First-principles data

- GeSi5 (P2/m), at 3 GPa: DFT (LDA) cell volume per atom 19.3 Å³/atom
- FeCo3 (Pmm2, no. 25): rev-vdW-DF2 cell volume per atom 10.8 Å³/atom
- AgVO2 (P41212, no. 92): DFT-r2SCAN maximum site-projected spin moment 1.820 μ_B
- Cs2HgO2 (I4/mmm, no. 139), +2% (001) biaxial strain, out-of-plane dimension fixed: PBE0@PBE calculated minimum direct band gap 4.306 eV
- AuI (P42/ncm, no. 138), +4.5% equibiaxial strain in (001): GW (G₀W₀@PBE) calculated minimum direct band gap 2.949 eV
- 4H-SiC, +2.4% equibiaxial strain in (0001): PET-OMat-S (machine-learned potential) elastic strain energy 20.45 meV atom⁻¹, half-trace of the in-plane stress tensor (compression negative) 12.35 GPa
- WNb3C2N2 (Pm, no. 6): MACE-MPA-0 (machine-learned potential) G_VRH 121.5 GPa, isotropic Young's modulus in the Voigt–Reuss–Hill (VRH) scheme 325.5 GPa, polycrystalline Poisson's ratio ν (Hill average) 0.339, polycrystalline longitudinal sound velocity 7.164 km s⁻¹, transverse elastic wave velocity in the polycrystal 3.534 km s⁻¹, θD from elastic constants 531.5 K
- PbSiC2 (P3m1, no. 156), -3% equibiaxial strain in (0001): HSE06@PBE calculated minimum direct band gap 1.091 eV
- ordered Sc0.6Ga0.4N (C2/m, no. 12): DFT-PBEsol harmonic mean of the directional hole effective masses 0.435 m₀
- Cu3PTe4 (I-42m, no. 121), -1% equibiaxial strain in (100): DFT-r2SCAN lattice constant c 11.54 Å, ρ_calc 5.989 g cm⁻³, ⟨dNN⟩ 2.533 Å, min. Te–1NN distance 2.522 Å, longest Te–neighbour distance in the first coordination sphere 2.576 Å, out-of-plane strain ε⊥ for the (100) orientation 1.156 %
- ordered GaP0.25As0.75 (Pc, no. 7), +2% equibiaxial strain in (010): PET-OMat-S (machine-learned potential) elastic strain energy 7.972 meV atom⁻¹, half-trace of the in-plane stress tensor (compression negative) 2.663 GPa
- Na2ZnO2 (Ibam, no. 72): PBEsol+D3(BJ) effective mass of electrons 0.29 m₀
- Sc2PCl3 (P4/mmm, no. 123), under uniaxial strain of +3% in the [110] direction: DFT-r2SCAN DOS within ~0.2 eV of EF 0.266 states/eV per atom
- SrCo9P5 (P63/mmc, no. 194): DFT-PBE lattice constant a 6.679 Å, lattice constant c 9.878 Å
- ordered Hg0.25Cd0.75S0.5Se0.5 (P3m1, no. 156), +3% equibiaxial strain in (0001): Stillinger-Weber (force field) (remark: without LO-TO splitting) highest Γ-point phonon frequency 344 cm^-1
- Pb2TiSnO6 (Amm2, no. 38): DFT-PBEsol cell volume per atom 13.1 Å³/atom
- AgAlTe2 (I-42d, no. 122), +1.6% equibiaxial strain in (001): DFT-r2SCAN harmonic mean of the directional hole effective masses 0.317 m₀
- ZrTi2N3 (P-3m1, no. 164), under uniaxial strain of +1.5% in the [0001] direction: PET-OMAD-S (machine-learned potential) elastic strain energy 1.897 meV atom⁻¹, stress along the uniaxial loading direction (positive for tension) 4.115 GPa
- Na2NbSbO6 (R-3, no. 148): AM05 effective mass of electrons 0.45 m₀
- cubic SrSi2: revTPSS cell volume per atom 23.1 Å³/atom; vs measured: volume 23.04 Å³/atom (diffraction)
- ordered W0.5Mo0.5SeTe (P-6m2, no. 187), +2.4% equibiaxial strain in (0001): PBEsol0 calculated energy band gap 1.52 eV
- Heusler FeCo2Ge (Fm-3m, no. 225): DFT-r2SCAN (remark: doubtful) DOS within ~0.2 eV of EF 0.153 states/eV per atom, spin polarization P close to the Fermi level 96.96 %
- MoSeTe (P-6m2, no. 187), -2.25% equibiaxial strain in (0001): HSE06@PBE calculated minimum direct band gap 1.302 eV
- cubic BaTiO3 (Pm-3m, no. 221), -0.75% equibiaxial strain in (110): DFT-PBE cell volume per atom 12.9 Å³/atom; vs measured: unstrained BaTiO3 (Pm-3m): volume 13.61 Å³/atom (diffraction)
- BaMgSeTe (R3m, no. 160): revPBE+D3(BJ) ΔHf -1.51 eV atom⁻¹
- Sr3Mg3N4 (P2/m, no. 10): PET-OMat-S (machine-learned potential) (remark: without LO-TO splitting) highest Γ-point phonon frequency 692 cm^-1
- KPtS6I (P-31m, no. 162): PET-OMat-S (machine-learned potential) highest phonon frequency at q = 0 for the cell used in the calculation 338.4 cm^-1, energy difference ΔE with respect to the P312 ordered configuration 36.59 meV atom⁻¹
- MnFeNi2 (I-4m2, no. 119), under uniaxial strain of -0.75% in the [100] direction: PET-OMat-S (machine-learned potential) (remark: not the ground state) cell volume per atom 11.0 Å³/atom
- PbZrS3 (Pnma, no. 62): DFT-PBE ρ_calc 5.206 g cm⁻³, ⟨dNN⟩ 2.592 Å, lattice constant a 9.346 Å, lattice parameter b 3.814 Å, lattice constant c 14.12 Å, mean distance between the zirconium site and the 6 closest atoms 2.584 Å; vs measured: a = 9.013, b = 3.766, c = 13.924 Å (diffraction, on the paper's own axes)
- CdTiO3 (R3c, no. 161): SevenNet-0+D3(BJ) (machine-learned potential) cell volume per atom 11.5 Å³/atom; vs measured: CdTiO3 (Pna21): volume 11.03 Å³/atom (diffraction)
- wurtzite InSb (P63mc): DFT-PBE ρ_calc 5.382 g cm⁻³, ⟨dNN⟩ 2.870 Å, lattice constant a 4.679 Å, lattice constant c 7.699 Å, mean distance between the antimony site and the 4 closest atoms 2.873 Å; vs measured: InSb (F-43m): density 5.76 g/cm³ (single crystal); InSb (P63mc): a = 4.571, c = 7.522 Å (nanostructure, X-ray diffraction)
- Zn5HgS6 (P3m1, no. 156): LAK harmonic mean of the directional hole effective masses 0.668 m₀